[PBE] LiCoF₄ (P2₁/c), +2% [010] uniaxial strain, lateral dimensions fixed: largest spin moment on one atom = 3.021 μB, energy relative to the unstrained cell = 0.487 meV/atom, uniaxial stress, positive in tension = 1.548 GPa; vs experiment: unstrained LiCoF4 (P21/c): ordered moment = 3.62 μB (for Co, 2 K, neutron powder diffraction)
[PBEsol] MnRh₂O₄ (Fd3̄m), -1.2% (001) biaxial strain: largest spin moment on one atom = 4.148 μB, energy relative to the unstrained cell = 2.223 meV/atom, mean in-plane stress, positive in tension = -2.468 GPa
[PBEsol] Ruddlesden–Popper Sr₂FeO₃F, alternating spin-up and spin-down (001) planes: largest spin moment on one atom = 3.408 μB, energy relative to the ferromagnetic start = 3.02 meV per Fe atom
[PBE+U] K₃Mn₂SbO₆ (C2/m): largest spin moment on one atom = 4.610 μB
[PBE] LiFeP₂O₇ (P2₁), uniaxial [001] strain of -2% (remark: not the ground state): largest spin moment on one atom = 4.079 μB, energy relative to the unstrained cell = 1.604 meV/atom, uniaxial stress, positive in tension = -1.941 GPa; vs experiment: unstrained LiFeP2O7 (P21): ordered moment = 4.6 μB (for Fe, at 1.5 K)
[PBE+U] SrMn2O5 (C2): largest spin moment on one atom = 3.310 μB
[PBE] cubic CaMnO₃, at a pressure of 5 GPa: largest spin moment on one atom = 2.609 μB; vs experiment: CaMnO3 (orthorhombic perovskite, Pnma) at ambient pressure: ordered moment = 2.75 μB (for Mn)
[r²SCAN] ordered Na₀.₇₅Li₀.₂₅V₂O₄ (Pm): largest spin moment on one atom = 1.730 μB